When sodium mercury gallium oxide (NaHg2GaO4) in I-42m, no. 121 is calculated with DFT (r2SCAN), the volume is 15 Å³/atom.

We ran DFT (PBEsol) on GaAl3In2As4Sb2 in P1, no. 1 (remark: doubtful: it relaxed to a cell whose proportions differ from the given one's by over 8%) and found that its volume is 26 Å³/atom.

When Cs2NaYCl6 (dicesium sodium yttrium hexachloride) in Fm-3m, no. 225 is calculated with DFT (PBEsol), the volume is 30 Å³/atom. Experimentally, it has a volume of 30.97 Å³/atom (diffraction).

We ran r2SCAN0 on calcium lanthanum indium selenide (Ca2LaInSe4) in P2/m, no. 10 and found that its volume is 29 Å³/atom.